Calculated properties

Crystal & Space group & Case & Functional & Remark & Result & lab value \\
\hline
HgPd2Ag & Fm-3m & - & DFT (PBEsol) & - & DOS near E$_F$ (about ±0.2 eV) 0.267 states/eV per atom; Fermi velocity averaged over the Fermi surface 8.011 10⁵ m/s & - \\
rhombohedral ZnTe & #166 & - & r2SCAN+D3(BJ) & doubtful & conduction-band effective mass 0.17 m0 & ZnTe (F-43m): electron mass = 0.13 m_e \\
SrCaTe4 & P4/nbm & -0.8% uniaxial strain along [110] & PET-OMat-S (machine-learned potential) & - & total energy per atom referenced to zero strain 0.549 meV per atom; longitudinal stress in uniaxial tension (+) or compression (−) -0.663 GPa & - \\
tetragonal V$_2$FeIr$_9$ & #123 & - & SevenNet-0 (machine-learned potential) & not the ground state; without LO-TO splitting & highest phonon wavenumber at q = 0 (without LO–TO splitting) 240 cm^-1 & - \\
monoclinic CaHgAs & #12 & - & DFT (PBEsol) & - & cell volume per atom 25 Å3/atom & - \\
tetragonal Ba$_2$Ni$_3$Sb$_2$O$_2$ & #139 & - & DFT (PBEsol) & - & cell volume per atom 19 Å3/atom & - \\
RbGaHf2O6 & P4/mmm & - & DFT-LDA & - & calculated smallest direct gap 1.760 eV & - \\
tetragonal Zr$_3$RuZn$_2$ & #123 & - & optB88-vdW & doubtful: the average over energy may be far from the value at the Fermi level itself, and can even change the other way & DOS near E$_F$ (about ±0.4 eV) 0.578 states/eV per atom & - \\
As2S7 & P-1 & - & rev-vdW-DF2 & - & conduction-band effective mass 0.69 m0 & - \\
rhombohedral Cd$_5$Be$_2$Se$_2$Te$_5$ & #160 & - & SevenNet-l3i5+D3(BJ) (machine-learned potential) & without LO-TO splitting & highest phonon wavenumber at q = 0 (without LO–TO splitting) 439 cm^-1 & - \\
Nb2C & P-3m1 & - & DFT (r2SCAN) & - & crystallographic density D$_x$ 7.761 g/cm³; average nearest-neighbor distance ⟨d$_{NN}$⟩ 2.197 Å; a 3.133 Å; c-axis length 4.981 Å; avg. NN distance at the Nb site (3 neighbors) 2.197 Å & density = 7.85 g/cm³ (Mo2C type, x-ray), a = 3.122, c = 4.964 Å (Mo2C type) \\
tetragonal Ca$_4$Sn$_3$O$_{10}$ & #139 & - & hybrid DFT (HSE06) & - & calculated E$_g$ 3.9 eV & - \\
trigonal Fe$_5$Si & #164 & ε$_{biax}$ = +1% in the (0001) plane & WC & - & DOS near E$_F$ (about ±0.2 eV) 0.739 states/eV per atom; near-E$_F$ spin polarization -23.61 %; maximum local spin moment 2.378 μ_B; total energy per atom referenced to zero strain 2.930 meV per atom; mean in-plane stress (negative in compression) 4.570 GPa & - \\
monoclinic MgCd$_3$S$_2$TeSe & #6 & lattice parameters set to MgZn$_3$S$_2$TeSe values & DFT (PBEsol) & - & directional harmonic mean hole mass ⟨1/m$_h$*⟩⁻¹ 0.359 m0 & - \\
Pb2FeH6 & Fm-3m & - & PET-OMat-S (machine-learned potential) & - & formation enthalpy 0.2 eV per atom & - \\
orthorhombic NTe & #63 & initially P21/c & DFT-LDA & - & compression modulus 48 GPa & - \\
Ba4Mg3Zn & P4/mmm & +2.4% biaxial strain in the (001) plane & DFT (PBEsol) & - & DOS near E$_F$ (about ±0.2 eV) 0.819 states/eV per atom; total energy per atom referenced to zero strain 3.590 meV per atom; mean in-plane stress (negative in compression) 0.559 GPa & - \\
hexagonal Ti$_4$SnSiC$_2$ & #187 & uniaxially strained by +0.5% along [11-20] & DFT (r2SCAN) & - & cell volume per atom 14 Å3/atom & - \\
monoclinic La$_6$AgAuO$_{12}$ & #12 & ε$_{biax}$ = -3% in the (001) plane & DFT (PBEsol) & doubtful: two programs disagree under PBEsol & total energy per atom referenced to zero strain 23.47 meV per atom & - \\
orthorhombic CsO$_2$Cl & #63 & ε$_{biax}$ = -1.5% in the (100) plane & GLLB-SC & doubtful: the differences between the cells may be largely numerical noise or rounding & conduction-band effective mass 1.01 m0 & - \\
Hg2Zn3S2Te3 & R3m & - & DFT (r2SCAN) & - & formation enthalpy -0.4 eV per atom & - \\
rhombohedral Ir$_4$As$_4$TeS$_3$ & #146 & - & DFT (PBEsol) & - & lowest optical phonon frequency at Γ (imaginary shown as negative) 113.9 cm^-1; average high-frequency dielectric constant 16.82; photon energy at which the absorption coefficient reaches 10 μm⁻¹ 1.958 eV; R(589 nm) 47.96 %; index of refraction at 589 nm 5.374; extinction coefficient at 589 nm 0.823 & - \\
B2PN & I-42d & - & hybrid DFT (HSE06) & - & Debye temperature Θ$_D$ from the average sound velocity 1379 K & - \\
monoclinic Ta$_4$Mo$_3$ & #12 & ε$_{biax}$ = +0.5% in the (001) plane & SOGGA11 & - & calculated E$_g$ 0.0 eV & - \\